LDA run on caesium peroxide (Cmce) finished: mean atomic volume = 24.1 A^3/atom; vs lab value: CsO (Immm): volume 26.11 Å³/atom (diffraction)
HSE06 run on Hf2RuN (Immm) finished: mean atomic volume = 15.7 A^3/atom
LDA+U run on CrMo2S2Se4 (P3m1) (remark: not the ground state; doubtful) finished: mean atomic volume = 18.7 A^3/atom
r2SCAN run on RbLaSTe (R3m) finished: mean atomic volume = 35.7 A^3/atom
LDA run on scandium(III) nitride (P-6m2) finished: mean atomic volume = 11.1 A^3/atom; vs lab value: ScN (Fm-3m): volume 10.94 Å³/atom (diffraction)
PET-OMat-S+D3(BJ) (machine-learned potential) run on BrCl5Cs2Pb (I4mm) finished: mean atomic volume = 33.2 A^3/atom
PET-OMat-S (machine-learned potential) run on Sc4In3N7 (R3m) finished: mean atomic volume = 12.2 A^3/atom
HSEsol run on AlIn2Pd9 (Immm), +0.8% (001) biaxial strain finished: mean atomic volume = 15.1 A^3/atom